Simulation summary

Cd₂SnSe₂S₂ (space group Fmm2) by PBEsol -> volume per atom 27 Å^3/atom
Ba₂LaZrO₆ (space group C2/m), at 12 gigapascals by PBEsol -> N(E) within ~0.2 eV of EF 0.732 states/eV per atom
Al₂ZnGeO₆ (space group R3) by PBEsol -> formation energy from the elements -2.4 eV/atom
TiNb3W2Al2 (space group I4mm) by PET-OMAD-S (machine-learned potential) -> Hill-averaged shear modulus GH 71.62 GPa, aggregate Young's modulus Y (VRH) 187.7 GPa, frequency of the highest optical mode at Γ in the computed cell 325.3 cm⁻¹, mixing energy relative to Ti₂WAl and Nb₂WAl in the P4/mmm structure -12.97 meV/atom, Hill-averaged Poisson ratio 0.311, longitudinal wave speed cL in a polycrystal 5.239 km/s
Mn₂Ge (space group P6₃/mmc), biaxial ε∥ = -1%, (0001) plane by r2SCAN+SOC -> magnetic moment per atom 2.1 μB per atom
alpha-Pt₂Si, uniaxial strain ε = -2% along [001] by PBEsol (remark: without LO-TO splitting) -> ω_max(Γ) 344 cm⁻¹
YZr₄O₉ (space group P1), at 10 gigapascals by r2SCAN -> cell parameter a 5.123 Å, b lattice parameter 5.936 Å, lattice constant c 6.245 Å, crystallographic density Dx 6.069 g/cm^3, mean distance to the closest neighbouring atom 2.085 Å, shortest O nearest-neighbour distance 2.016 Å
Ba₂ScZrO₆ (space group Fm3̄m) by r2SCAN -> formation energy from the elements -3.4 eV/atom
wurtzite ZnO (space group P6₃mc), shear strain of +5.4% between the [11̄00] and [112̄0] directions by r2SCAN -> strain energy 4.515 meV/atom, shear stress τ 2.297 GPa
RbRhS₂ (space group R3m) by PBEsol+DMFT -> long-time d-shell moment in the paramagnet (maximum over sites) 0.000 Bohr magnetons, instantaneous d-shell moment (maximum over sites) 1.161 Bohr magnetons
AlB₂N₃ (space group Imm2), at 20 gigapascals by SG4 -> volume per atom 7 Å^3/atom
Li₂CdSnS₄ (space group I4̄2m), biaxial ε∥ = +1.5%, (001) plane by r2SCAN -> low-frequency dielectric constant 8
MgCd₂ZnSO₃ (space group Pm), uniaxial strain ε = +1.6% along [010] by HSE06 -> volume per atom 16 Å^3/atom
GaB₄P₄Sb (space group I4̄) by PET-OMat-S (machine-learned potential) -> bulk modulus B0 122 GPa
MgScPt (space group Cmcm), biaxial ε∥ = -4.5%, (001) plane by HSE06 -> calculated band-gap energy 0.0 eV
BaIn₂P₂ (space group P6₃/mmc) by PBEsol -> C44 32.36 GPa, Hill-averaged Poisson ratio 0.243, longitudinal wave speed cL in a polycrystal 4.314 km/s, speed of sound (shear waves, polycrystal) 2.515 km/s, elastic Debye temperature θD 276.1 K
CO2 (space group R-3m), at 1.5 GPa by r2SCAN+D3(BJ) -> volume per atom 13 Å^3/atom [expt.: CO2 (Pa-3) at ambient pressure: volume = 14.82 Å³/atom (150 K, diffraction)]
ordered Ge₀.₅Sn₀.₅SSe (space group Pm), at the lattice parameters of HfSnS₂Se₂ by rVV10 (remark: doubtful: the gap is so narrow that the bands may be crossed or inverted) -> calculated Eg (direct) 0.306 eV
KAuC2 (space group P4/mmm) by PBEsol -> volume per atom 23 Å^3/atom
PbCd₃Se₂Te₂ (space group Cm), at the lattice parameters of PbGe₃Se₂Te₂ by PET-OMat-S (machine-learned potential) (remark: without LO-TO splitting) -> ω_max(Γ) 155 cm⁻¹
Cs₃Rb₃H₃Br₂Cl (space group Cm) by PBEsol -> low-frequency dielectric constant 7
BaRaPb2F8 (space group P4/mmm) by SCAN -> electron effective mass 0.52 m_e
CoB (space group Pnma), biaxial ε∥ = +0.8%, (001) plane by PBEsol -> N(E) within ~0.2 eV of EF 0.206 states/eV per atom, strain energy 1.630 meV/atom, average in-plane stress (tensile positive) 4.146 GPa
LiZnSH (space group R3̄m) by MS0 -> formation energy from the elements -0.7 eV/atom